Simulation summary

Crystal & Space group & Case & lab value & Functional & Remark & Calculated minimum direct band gap [eV] \\
\hline
GeSi$_{2}$O$_{6}$ & C2 & +1.5% uniaxial strain along [010], other dimensions held & - & HSE06@PBE & - & 6.677 \\
Hf$_{2}$ZrTiS$_{8}$ & P2/m & - & - & GW (G0W0 from PBE) & - & 1.438 \\
ordered InSe$_{0.75}$S$_{0.25}$ & Cm & - & - & LDA & - & 0.329 \\
tetragonal HfO$_{2}$ & - & +2.25% biaxial strain in the (001) plane & unstrained HfO2 (monoclinic, P21/c): smallest direct gap 5.61 eV (powder, 300 K, diffuse reflectance) & GW (G0W0 from PBE) & - & 6.071 \\
Sr$_{2}$Cl$_{2}$BrI & R3m & +1.2% biaxial strain in the (0001) plane & - & HSE06@PBE & - & 5.255 \\
LiInO2 & I41/amd & -3% biaxial strain in the (001) plane & - & r2SCAN+rVV10 & - & 3.323 \\
ilmenite-type CaSnO$_{3}$ & - & at 9 GPa & - & HSE06@PBE & - & 5.369 \\
AuCuHgI$_{4}$ & P222 & - & - & HSEsol & - & 1.309 \\
ordered Sn$_{0.5}$Si$_{0.5}$O$_{2}$ & Cmmm & -1% biaxial strain in the (001) plane & - & GW (G0W0 from PBEsol) & - & 4.372 \\
MgGe2PbO5 & P3m1 & - & - & rVV10 & doubtful: the gap is so narrow that the bands may be crossed or inverted & 0.177 \\
Na$_{2}$HgO$_{2}$ & I4/mmm & +0.8% biaxial strain in the (001) plane & - & GLLB-SC & - & 4.037 \\
ordered Ge$_{0.6}$Si$_{0.4}$ & R-3m & - & - & HSEsol & - & 1.316 \\
ordered WS$_{0.5}$Se$_{1.5}$ & P-3m1 & at 1 GPa & - & GFN1-xTB (tight binding) & - & 1.207 \\
AlB$_{7}$N$_{8}$ & Imm2 & at 4 GPa & - & r²SCAN & - & 3.385 \\
zinc-blende AlAs & F-43m & +1.5% shear strain between [001] and [110] & unstrained AlAs (F-43m): smallest direct gap 3.02 eV & HSE06@PBE & - & 2.472 \\
ZrOSe & P-4m2 & on the lattice of ZrOS & - & PBE & doubtful: it relaxed to a cell whose proportions differ from the given one's by over 8% & 0.760 \\